Computed values

## Rb4KNaBi2 in P-6m2
optB86b-vdW results
formation energy per atom: -0.41 eV/atom

## WPt2Se4Te2 in Cm
rev-vdW-DF2 results
volume per atom: 23.6 Å³ per atom

## CaZnBiSb in I4/mmm
r2SCAN meta-GGA results
formation energy per atom: -0.54 eV/atom

## Ge2H12B2N2 in P2_1/c
DFT-LDA results
remark: doubtful
reciprocal of the direction-averaged inverse hole effective mass: 2.159 mₑ

## Hf4Se2TeS5 in Cm
r²SCAN+rVV10 results
reciprocal of the direction-averaged inverse hole effective mass: 0.314 mₑ
Hill-averaged shear modulus GH: 23.26 GPa
Hill-averaged Young's modulus: 56.55 GPa
Poisson's ratio (Voigt–Reuss–Hill average): 0.216

## BaBi2Al2O7 in R32, uniaxial strain ∥ [0001]: -3%
r2SCAN meta-GGA results
calculated minimum direct energy gap: 3.781 eV

## Sr2RuAlO6 in Fm-3m
rSCAN results
remark: not the ground state
calculated band gap Eg: 0.51 eV

## AgLaPt2Al2 in P-3m1
HSE06 hybrid DFT results
remark: without LO-TO splitting
highest optical phonon frequency at Γ: 300 1/cm

## HfGa2F8 in C2/m
HSE06 hybrid DFT results
calculated band gap Eg: 5.41 eV

## CsB3S5 in P1, uniaxial strain ∥ [100]: +1.5%
r2SCAN meta-GGA results
reciprocal of the direction-averaged inverse hole effective mass: 2.133 mₑ
strain energy Es: 0.882 meV/atom
uniaxial stress σ (positive in tension): 0.824 GPa

## MgInSnSb in P4mm, ε = +1.5% along [001], all other strain components zero
r2SCAN meta-GGA results
remark: doubtful
density of states within about 0.2 eV of the Fermi energy: 0.361 states/eV per atom
Fermi velocity averaged over the Fermi surface: 9.965 10⁵ m/s

## C6H7FO3 in P1, 2 GPa
HSE06+D3 results
volume per atom: 7.5 Å³ per atom
lab value: C6H7FO3 (P1) at ambient pressure: volume 8.39 Å³/atom (150 K, diffraction)

## TiCr2S6 in C2/m, ε = +1.5% along [010], all other strain components zero
HSE06 hybrid DFT results
density of states within about 0.2 eV of the Fermi energy: 0.316 states/eV per atom
spin polarisation near the Fermi level: 38.22 %
max. atomic spin moment ms: 2.827 μB

## NaRuO3 in R-3c
MACE-MPA-0 (machine-learned potential) results
remark: not the ground state
formation energy per atom: -1.31 eV/atom

## PbBi2O6 in P-31m
HSE06 hybrid DFT results
calculated band gap Eg: 1.48 eV
lab value: optical gap 1.92 eV (PbSb2O6 type, diffuse reflectance)

## Co3Ni3Al5Ge in Cmm2
r2SCAN meta-GGA results
net magnetization: 0.22 μ_B/atom

## CaAg2SnTe4 in I-42m
GW (G₀W₀@r²SCAN) results
calculated band gap Eg: 1.52 eV

## Sn4TeS7 in R3m, with the lattice vectors of Mo4TeS7
r²SCAN+rVV10 results
average nearest-neighbor distance ⟨dNN⟩: 2.410 Å
average distance from the Sn site to its 6 nearest neighbors: 2.774 Å

## In4GaYN6 in P3
DFT-LDA results
remark: doubtful: it includes the strain energy of another functional's geometry
formation energy per atom: -0.51 eV/atom

## Ba2SeH2 in I4/mmm, uniaxial strain ∥ [100]: +0.8%
HSE06 hybrid DFT results
calculated minimum direct energy gap: 2.980 eV
strain energy Es: 0.305 meV/atom
uniaxial stress σ (positive in tension): 0.588 GPa

## Ir7Fe2 in P-31m
HSE06 hybrid DFT results
remark: not the ground state; doubtful
volume per atom: 13.9 Å³ per atom

## L10 titanium aluminide, uniaxial strain ∥ [110]: +0.75%
r2SCAN meta-GGA results
lattice parameter a: 2.822 Å
cell parameter along the c axis: 4.044 Å
mass per unit volume: 3.859 g cm⁻³
average nearest-neighbor distance ⟨dNN⟩: 2.822 Å
minimum first-shell distance around Ti: 2.822 Å
maximum first-shell bond length around titanium: 2.848 Å
lab value: TiAl (tetragonal P4/mmm): a = 2.826, c = 4.074 Å (phase in multiphase Dy-doped Ti-Al alloy, XRD Rietveld refinement); unstrained TiAl (γ, P4/mmm): density 3.83 g/cm³

## Zr3ZnIn2 in P4/mmm
PET-MAD-S 1.6 (machine-learned potential) results
bulk modulus K: 88 GPa

## Eu2MgH6 in P-3m1
HSEsol results
max. atomic spin moment ms: 6.711 μB

## V8N in P4_2/mnm
PET-OMat-S (machine-learned potential) results
bulk modulus K: 192 GPa

## argyrodite Li6PSe5Cl
DFT (PBEsol) results
formation energy per atom: -0.91 eV/atom

## okayamalite (Ca2B2SiO7), uniaxial strain ∥ [100]: -1%
DFT-LDA results
electron effective mass m*: 0.60 mₑ

## VW4Si3 in I4/mcm
r2SCAN meta-GGA results
volume per atom: 13.9 Å³ per atom

## LuCuZnAs2 in P3m1
PBEsol+D3 results
density of states within about 0.2 eV of the Fermi energy: 0.068 states/eV per atom

## Mg2MoO4 in C2/c
DFT (PBEsol) results
net magnetization: 0.29 μ_B/atom

## Ba2Mg4GaSn3 in P-4m2
PET-OMat-S (machine-learned potential) results
formation energy per atom: -0.45 eV/atom

## Ag3NbS3Te in R3m
HSE12s results
calculated band gap Eg: 2.27 eV